TlSr2AsCl2 (P-6m2) by r2SCAN -> calculated band gap 0.00 eV
AgNiVF6 (P321) by PBE+U -> lattice constant a 9.284 Å, lattice constant c 4.715 Å
HfTiAl3C4 (P-6m2) by PET-OMat-S (machine-learned potential) -> volume 11.4 Å³/atom
Zr2TiS3Se3, freestanding sheet by LAK -> calculated band gap 0.95 eV
TiTaAg2 (P2/m) by r2SCAN+rVV10 -> density of states within about 0.2 eV of the Fermi level 0.769 states/eV per atom, mean Fermi velocity 4.140 10⁵ m/s
L12 AuCu3 (Pm-3m) by LAK -> formation energy -0.04 eV/atom; vs experiment: formation enthalpy = -29 kJ/mol, or -0.074 eV/atom (320 K)
Co6PtNi (P-6m2) by PET-OMat-S (machine-learned potential) -> bulk modulus 154 GPa
Ge3Si3P8 (Pm) by PET-OMat-S (machine-learned potential) -> volume 21.9 Å³/atom
MoPN3 (Amm2) by PBEsol -> lattice constant a 2.746 Å, lattice constant b 5.319 Å, lattice constant c 9.049 Å, density 4.245 g/cm³, mean distance to the nearest neighbour 1.707 Å
HgCuSTe (P3m1) by PBE+D4 -> density of states within about 0.2 eV of the Fermi level 0.439 states/eV per atom, mean Fermi velocity 4.600 10⁵ m/s
Mg3CdZn2O6 (Cm), (001) biaxial strain, ε = -2% by PBE0@PBE -> calculated band gap 3.65 eV
Ta2Nb2AsP3 (C2) by LDA -> lattice constant a 4.713 Å, lattice constant b 11.32 Å, lattice constant c 4.712 Å, density 9.455 g/cm³, mean distance to the nearest neighbour 2.513 Å, β of the conventional cell 90.20 °
Pb2ZrHfO6 (Fm-3m), lattice fixed to that of Pb2ZrTiO6 by PBE -> hole mass (harmonic mean over directions) 0.421 m_e
LaScTa2O8 (Cm) by r2SCAN -> formation energy -3.41 eV/atom
Cd3ZnS4 (Cm) by LDA -> volume 22.6 Å³/atom
NbWSi4 (Amm2) by r2SCAN+rVV10 -> density of states within about 0.2 eV of the Fermi level 0.533 states/eV per atom
AuCu3Sn4 (P2/m), uniaxial strain ∥ [100]: -1.5% by SevenNet-l3i5 (machine-learned potential) -> volume 20.3 Å³/atom
ThReB4 (Cmmm), (001) biaxial strain, ε = +1% by r2SCAN -> volume 11.3 Å³/atom
TaReS3Se (P3m1) by PBE+D3(BJ) -> density 8.075 g/cm³, mean distance to the nearest neighbour 2.446 Å, lattice constant a 3.298 Å, lattice constant c 11.84 Å, mean distance from the Ta site to its 6 nearest neighbours 2.516 Å
GaB5N5P (P3m1) by r2SCAN+D3(BJ) -> volume 10.0 Å³/atom
Ga3Sc2AlPN5 (P3), (11-20) biaxial strain, ε = +4.5% by PBEsol -> hole mass (harmonic mean over directions) 0.416 m_e, energy relative to the unstrained cell 41.05 meV/atom, mean in-plane stress, positive in tension 10.66 GPa
Hf2WTi2C5 (R3m), uniaxial ε_[1-100] = +2.25%, ε_⊥ = 0 by PBEsol -> density of states within about 0.2 eV of the Fermi level 0.245 states/eV per atom, energy relative to the unstrained cell 8.901 meV/atom, uniaxial stress, positive in tension 11.57 GPa
B3P2Sb (Imm2) by HSE06@PBE -> calculated band gap 1.17 eV
skutterudite-type nickel triphosphide by r2SCAN (remark: doubtful: it includes the strain energy of another functional's geometry) -> formation energy -0.33 eV/atom; vs experiment: formation enthalpy = -157.8 kJ/mol, or -0.4089 eV/atom (298 K, relative to white phosphorus)
rutile-type cobalt(II) fluoride, (001) biaxial strain, ε = +0.8% by PBEsol -> volume 11.4 Å³/atom; vs experiment: unstrained CoF2 (P42/mnm): volume = 11.69 Å³/atom (diffraction)
Na2CaVF7 (Imma) by r2SCAN -> net magnetic moment 0.18 μB/atom
NbV2ReS8 (P3m1) by PBE+D3(BJ) (remark: doubtful) -> largest spin moment on one atom 0.794 μB
InGaSe2 (P-3m1) by HSE06 -> calculated smallest direct gap 1.223 eV
Al4Te2SeS (P3m1), uniaxial strain ∥ [1-100]: +1% by GLLB-SC -> hole mass (harmonic mean over directions) 0.397 m_e
PdAu (R-3m), (0001) in-plane biaxial strain of +2.4%, no out-of-plane cell relaxation by EAM (force field) -> lowest optical phonon at the zone centre (negative if imaginary) 63.00 cm⁻¹
ScIn2AlO6 (P-6m2) by HSEsol -> calculated band gap 3.53 eV
BiSbS3 (C2) by WC -> volume 23.8 Å³/atom